Calculated properties

Ti₄ZrN₅ [R3̄m, rhombohedral] was studied in PET-OMat-S (machine-learned potential) (remark: without LO-TO splitting), where its ω_max(Γ) equals 570 cm^-1. Pb4SSe3 [Pmm2] was studied in rev-vdW-DF2 (remark: without LO-TO splitting), where its ω_max(Γ) equals 172 cm^-1. Within PET-MAD-S 1.6 (machine-learned potential), CuInS2 [P3m1] (remark: without LO-TO splitting) is found to have an ω_max(Γ) of 345 cm^-1. Experiment gives CuInS2 (I-42d) a highest zone-centre phonon of 328 cm⁻¹ (infrared spectroscopy). In₂SeS [R3m, rhombohedral] (+1.5% uniaxial strain along [0001], other dimensions held) was studied in LDA (remark: without LO-TO splitting), where its ω_max(Γ) equals 271 cm^-1. BaFe₂HfO₆ [R32, rhombohedral] was studied in MACE-MPA-0 (machine-learned potential) (remark: without LO-TO splitting), where its ω_max(Γ) equals 646 cm^-1. Ba₂LaSbO₆ [R3̄, rhombohedral] was studied in r2SCAN (remark: without LO-TO splitting), where its ω_max(Γ) equals 721 cm^-1. Na2MgSn [P63/mmc] (+3% biaxial strain in the (0001) plane) was studied in PET-OMat-S (machine-learned potential) (remark: without LO-TO splitting), where its ω_max(Γ) equals 200 cm^-1. Within MACE-MPA-0 (machine-learned potential), ZnBi₂SnO₆ [R3, rhombohedral] (remark: without LO-TO splitting) is found to have an ω_max(Γ) of 566 cm^-1. Ga₅BN₄As₂ [P3m1, trigonal] was studied in PET-MAD-S 1.6 (machine-learned potential) (remark: without LO-TO splitting), where its ω_max(Γ) equals 868 cm^-1. A two-dimensional structure of C (+1.2% biaxial strain in its plane) was studied in PBE (remark: without LO-TO splitting), where its ω_max(Γ) equals 1494 cm^-1. NiCu2Al [R3m] was studied in EAM (force field) (remark: doubtful: it relaxed to a cell whose proportions differ from the given one's by over 8%; without LO-TO splitting), where its ω_max(Γ) equals 285 cm^-1. Sr₂HfTiO₆ [I4/m, tetragonal] was studied in PBEsol (remark: without LO-TO splitting), where its ω_max(Γ) equals 822 cm^-1. MgAg [Pm3̄m, cubic] was studied in r2SCAN (remark: without LO-TO splitting), where its ω_max(Γ) equals 207 cm^-1. NaLiS2 [P3m1] was studied in SevenNet-l3i5 (machine-learned potential) (remark: without LO-TO splitting), where its ω_max(Γ) equals 408 cm^-1. Within PBE+D3(BJ), LiOH [P4/nmm, tetragonal] (-1.6% uniaxial strain along [110]) (remark: without LO-TO splitting) is found to have an ω_max(Γ) of 3785 cm^-1. In the lab, unstrained LiOH (P4/nmm) shows a highest zone-centre phonon of 3678 cm⁻¹ (powder, infrared absorption). Within PET-MAD-S 1.6+D3(BJ) (machine-learned potential), LiSbBr₄ [R3̄m, rhombohedral] (remark: without LO-TO splitting) is found to have an ω_max(Γ) of 241 cm^-1.